Simulation summary

hexagonal GST147, [1-100] axis strained by +2.4%, remaining dimensions unchanged; HISS; calculated bandgap energy: 0.58 eV; vs experiment: GeSb4Te7 (amorphous): optical gap = 0.5 eV (film, optical transmission)
rubidium tungsten sulfide Rb3WS4 in I-43m, no. 217; HSE06; calculated bandgap energy: 0.00 eV
tungsten zinc oxide W2ZnO4 in Fd-3m, no. 227; LDA; calculated bandgap energy: 0.00 eV
RaSrSTe in R3m; rSCAN; calculated bandgap energy: 2.07 eV
gallium aluminum oxide GaAlO3 in R3m, no. 160, under 1 GPa pressure; HSE06+D3(BJ); calculated bandgap energy: 4.36 eV; vs experiment: GaAlO3 (alloy, R-3c): band gap = 6.45 eV (film, XPS energy-loss onset)
PPt5Si in P4/mmm, no. 123; HSEsol; calculated bandgap energy: 0.00 eV
ordered Ti0.5Hf0.5Ir in P4/mmm, no. 123, cell parameters taken from ScHfIr2; MS1; calculated bandgap energy: 0.00 eV
Co2HfGa in P4/mmm, +3% biaxial strain in the (001) plane, other dimensions held; LAK; calculated bandgap energy: 0.00 eV
Zn2SSe in P3m1, +2.25% uniaxial strain along [0001]; HSE06; calculated bandgap energy: 2.52 eV
CaClMgP in R-3m, no. 166; DD-r2SCANH+SOC; calculated bandgap energy: 3.61 eV
FeCr2S4 in C2/m, -2.4% biaxial strain in the (001) plane; PBEsol+DMFT; calculated bandgap energy: 0.00 eV
AlGe2O7Sc in C2, no. 5; r2SCAN+D3(BJ); calculated bandgap energy: 4.74 eV
scandium indium nitride Sc2InN3 in P-3m1, no. 164, under 2 GPa pressure; evGW0@PBEsol; calculated bandgap energy: 2.28 eV
Al4AsP3 in P3m1; GW (G₀W₀@PBE); calculated bandgap energy: 2.40 eV
TaNb4Mo intermetallic in Cmmm, no. 65, under uniaxial strain of -2% in the [100] direction; HSE06; calculated bandgap energy: 0.00 eV
ordered Hf0.5Zr1.5Zn in P4mm, no. 99; HSE06; calculated bandgap energy: 0.00 eV